When Hf7Mo [P4/mmm, #123] is calculated with HSE06, the mean atomic volume is 22 Å³ per atom.
We ran PET-MAD-S 1.6 (machine-learned potential) on AgYPo2 [R-3m, #166] and found that its mean atomic volume is 32 Å³ per atom.
We ran PBEsol on CrMnPt6 [P4/mmm] and found that its mean atomic volume is 14 Å³ per atom.
When Pd4Ag [R-3m, #166] (+2% uniaxial strain along [11-20]) is calculated with EAM (force field), the mean atomic volume is 15 Å³ per atom.
We ran PBEsol on Ti2Ag3 [I4/mmm] (at 15 GPa) and found that its mean atomic volume is 15 Å³ per atom.
When La2Cu2AlInGa4 [Pmm2, #25] is calculated with HSE06, the mean atomic volume is 20 Å³ per atom.
We ran r2SCAN on CsCl-type CoSi [Pm-3m] (-1.6% uniaxial strain along [001]) and found that its mean atomic volume is 10 Å³ per atom.
We ran r²SCAN+D3(BJ) on C4H6Cl10Sn4 [P-1, #2] and found that its mean atomic volume is 21 Å³ per atom.
We ran r²SCAN+rVV10 on MgNb2O6 [P-31m, #162] and found that its mean atomic volume is 12 Å³ per atom. In the lab, MgNb2O6 (Pbcn) shows a volume of 11.31 Å³/atom (diffraction).
When Nb4Zn3 [P6/mmm, #191] is calculated with PET-OMat-S (machine-learned potential), the mean atomic volume is 17 Å³ per atom.
When C22H12Se4 [P-1, #2] is calculated with PET-OMat-S+D3(BJ) (machine-learned potential), the mean atomic volume is 11 Å³ per atom.
When In3GaP2As2 [C2, #5] is calculated with r2SCAN, the mean atomic volume is 26 Å³ per atom.
We ran PBEsol on Hf5Ga3 [P63/mcm, #193] and found that its mean atomic volume is 19 Å³ per atom. As measured, it has a volume of 19.48 Å³/atom (diffraction).
We ran r2SCAN on Ag2InBi3 [Amm2, #38] (+0.5% biaxial strain in the (001) plane) and found that its mean atomic volume is 27 Å³ per atom.
We ran r2SCAN on BaAuCdGe2 [I-4m2, #119] and found that its mean atomic volume is 24 Å³ per atom.
When ZrNb2Ti3Ge2Si [Amm2, #38] (-2.4% biaxial strain in the (010) plane) is calculated with PBEsol, the mean atomic volume is 16 Å³ per atom.